Cu$_{2}$CdGeSe$_{2}$S$_{2}$ (space group Fmm2, orthorhombic)
functional: hybrid DFT (HSE06)
onset of strong absorption (10 per μm): 2.212 eV
reflectance at 589 nm: 27.90 %
refractive index at 589 nm: 3.192
extinction coefficient at 589 nm: 0.368
refractive index at 193 nm: 2.443
extinction coefficient at 193 nm: 1.776

Li$_{4}$CaBi$_{2}$ (space group C2/m, monoclinic)
functional: hybrid DFT (HSE06)
onset of strong absorption (10 per μm): 2.076 eV
reflectance at 589 nm: 41.69 %
refractive index at 589 nm: 4.580
extinction coefficient at 589 nm: 0.528
refractive index at 193 nm: 0.772
extinction coefficient at 193 nm: 1.989

chalcopyrite CuGaTe$_{2}$
functional: DFT (PBEsol)
onset of strong absorption (10 per μm): 1.283 eV
reflectance at 589 nm: 35.95 %
refractive index at 589 nm: 3.392
extinction coefficient at 589 nm: 1.377
refractive index at 193 nm: 1.376
extinction coefficient at 193 nm: 2.203
experimental value: refractive index 2.83 (at 2480 nm)

Al$_{3}$GaSe$_{2}$S$_{2}$Te$_{2}$ (space group P1, triclinic)
functional: DFT (r2SCAN)
remark: doubtful: two programs disagree under PBEsol
onset of strong absorption (10 per μm): 3.361 eV

HfSn2GeO8 (space group Immm)
functional: DFT (PBEsol)
onset of strong absorption (10 per μm): 3.934 eV
reflectance at 589 nm: 15.66 %
refractive index at 589 nm: 2.310
extinction coefficient at 589 nm: 0.025
refractive index at 193 nm: 2.553
extinction coefficient at 193 nm: 1.002

AgGaP$_{2}$SeS$_{5}$ (space group P1, triclinic)
functional: HSE06+D3
onset of strong absorption (10 per μm): 3.674 eV
reflectance at 589 nm: 20.77 %
refractive index at 589 nm: 2.675
extinction coefficient at 589 nm: 0.000
refractive index at 193 nm: 2.749
extinction coefficient at 193 nm: 1.384

Hf$_{2}$TiPtS$_{8}$ (space group P2/m, monoclinic)
functional: HSE06+D3
onset of strong absorption (10 per μm): 1.855 eV
reflectance at 589 nm: 29.75 %
refractive index at 589 nm: 3.183
extinction coefficient at 589 nm: 0.790
refractive index at 193 nm: 2.147
extinction coefficient at 193 nm: 1.092

LiNbO3-type MgTiO$_{3}$ (space group R3c, rhombohedral)
functional: DFT (r2SCAN)
onset of strong absorption (10 per μm): 4.010 eV
reflectance at 589 nm: 15.76 %
refractive index at 589 nm: 2.317
extinction coefficient at 589 nm: 0.000
refractive index at 193 nm: 2.024
extinction coefficient at 193 nm: 0.699
experimental value: MgTiO3 (geikielite (hexagonal), R-3): refractive index 2.19 (mean index)

RhAsS (space group P2$_{1}$3, cubic)
functional: hybrid DFT (HSE06)
onset of strong absorption (10 per μm): 2.518 eV
reflectance at 589 nm: 38.69 %
refractive index at 589 nm: 4.291
extinction coefficient at 589 nm: 0.001
refractive index at 193 nm: 2.148
extinction coefficient at 193 nm: 2.169

ScIn$_{3}$Cr$_{2}$O$_{12}$ (space group Amm2, orthorhombic)
functional: DFT (PBEsol)
onset of strong absorption (10 per μm): 2.631 eV
reflectance at 589 nm: 23.23 %
refractive index at 589 nm: 2.861
extinction coefficient at 589 nm: 0.003
refractive index at 193 nm: 2.129
extinction coefficient at 193 nm: 1.208

AgCu2PS4 (space group Pmn21)
functional: HSEsol
onset of strong absorption (10 per μm): 3.250 eV
reflectance at 589 nm: 22.84 %
refractive index at 589 nm: 2.831
extinction coefficient at 589 nm: 0.000
refractive index at 193 nm: 2.390
extinction coefficient at 193 nm: 1.217

BaSrLa$_{2}$Cu$_{2}$S$_{6}$ (space group Amm2, orthorhombic)
functional: GW (G0W0@r2SCAN)
onset of strong absorption (10 per μm): 3.529 eV
reflectance at 589 nm: 19.88 %
refractive index at 589 nm: 2.609
extinction coefficient at 589 nm: 0.000
refractive index at 193 nm: 2.597
extinction coefficient at 193 nm: 1.421

β-MgMoO$_{4}$ (space group C2/m, monoclinic)
functional: DFT (PBEsol)
onset of strong absorption (10 per μm): 4.040 eV
reflectance at 589 nm: 14.05 %
refractive index at 589 nm: 2.199
extinction coefficient at 589 nm: 0.000
refractive index at 193 nm: 2.196
extinction coefficient at 193 nm: 0.906
experimental value: refractive index 1.83 (powder, at 589 nm, middle principal value, grain immersion in white light)

CdAl4Sb2As2Se (space group Pm)
functional: PBEsol+D3
onset of strong absorption (10 per μm): 2.174 eV
reflectance at 589 nm: 36.31 %
refractive index at 589 nm: 3.990
extinction coefficient at 589 nm: 0.399
refractive index at 193 nm: 1.024
extinction coefficient at 193 nm: 2.271

CdHgMg$_{3}$Se$_{5}$ (space group Cm, monoclinic)
functional: hybrid DFT (HSE06)
onset of strong absorption (10 per μm): 3.255 eV
reflectance at 589 nm: 21.86 %
refractive index at 589 nm: 2.720
extinction coefficient at 589 nm: 0.290
refractive index at 193 nm: 2.576
extinction coefficient at 193 nm: 1.926

ordered ZnS$_{0.75}$Se$_{0.25}$ (space group Cm, monoclinic)
functional: hybrid DFT (HSE06)
onset of strong absorption (10 per μm): 4.293 eV
reflectance at 589 nm: 18.34 %
refractive index at 589 nm: 2.498
extinction coefficient at 589 nm: 0.000
refractive index at 193 nm: 3.247
extinction coefficient at 193 nm: 1.127